Calculated properties

Formula; Symmetry; System; Theory; Remark; Highest Γ-point phonon frequency [cm⁻¹]; lab value
Ti2Ag; I4/mmm; -; PET-OMAD-S (machine-learned potential); without LO-TO splitting; 284; -
B2 MgAg; Pm-3m; at 2.5 GPa; GGA-PBEsol; without LO-TO splitting; 222; -
ZrAl3; Pm-3m; on the lattice of ZrIr3; PET-OMAD-S (machine-learned potential); without LO-TO splitting; 380; -
GaAs (gallium monoarsenide); -; ε_[110] = -1.2%, uniaxial; bond-order (force field); without LO-TO splitting; 308; unstrained GaAs (F-43m): highest zone-centre phonon 269 cm⁻¹ (far-infrared ellipsometry)
LiIrAl2; Fm-3m, No. 225; -; GGA-PBEsol; without LO-TO splitting; 447; -
AuZnAs; F-43m, No. 216; -; PET-OMat-S (machine-learned potential); without LO-TO splitting; 89; -
Ba2N (dibarium nitride); R-3m, No. 166; +1% equibiaxial strain in (0001); SevenNet-l3i5 (machine-learned potential); without LO-TO splitting; 195; -
MgCdSe2; R-3m, No. 166; -; GGA-PBEsol; without LO-TO splitting; 249; -
Al2CGe; P6_3/mmc, No. 194; -; GGA-PBEsol; without LO-TO splitting; 605; -
Ti2RuMo; P4/mmm, No. 123; -; PET-OMAD-S (machine-learned potential); without LO-TO splitting; 318; -
rock-salt LaS; Fm-3m; -2.4% biaxial strain in the (001) plane, other dimensions held; GGA-PBEsol; without LO-TO splitting; 303; -
MoRhCo2; P4/mmm; -; MACE-MPA-0 (machine-learned potential); without LO-TO splitting; 218; -
TaNbC2; P4/mmm, No. 123; -; r²SCAN; without LO-TO splitting; 609; -
VTa3N4; P-6m2, No. 187; -; PET-OMAD-S (machine-learned potential); without LO-TO splitting; 621; -
TiTaAl2; Pmmm, No. 47; -; GGA-PBEsol; without LO-TO splitting; 320; -
TaW2; I4/mmm, No. 139; -; r²SCAN; without LO-TO splitting; 213; -
LuHgSn; F-43m; -; GGA-PBEsol; without LO-TO splitting; 123; -
cubic strontium difluoride; Fm-3m, No. 225; -3.6% equibiaxial strain in (001); GGA-PBEsol; without LO-TO splitting; 319; unstrained SrF2 (fluorite, Fm-3m): highest zone-centre phonon 383 cm⁻¹ (300 K)
LiCu2Al; Fm-3m, No. 225; -; GGA-PBEsol; without LO-TO splitting; 442; -
Ag2Ga3; P-3m1, No. 164; -; r²SCAN; without LO-TO splitting; 163; -
LiMgAgSn; F-43m, No. 216; -; GGA-PBEsol; without LO-TO splitting; 305; -
rock-salt TaC; Fm-3m; -0.8% biaxial strain in the (001) plane; PET-OMAD-S (machine-learned potential); without LO-TO splitting; 590; -
KLiSe; P4/nmm, No. 129; -; LDA; without LO-TO splitting; 386; -
NaCuO2 (sodium cuprate(III)); C2/m, No. 12; -; GGA-PBEsol; without LO-TO splitting; 663; -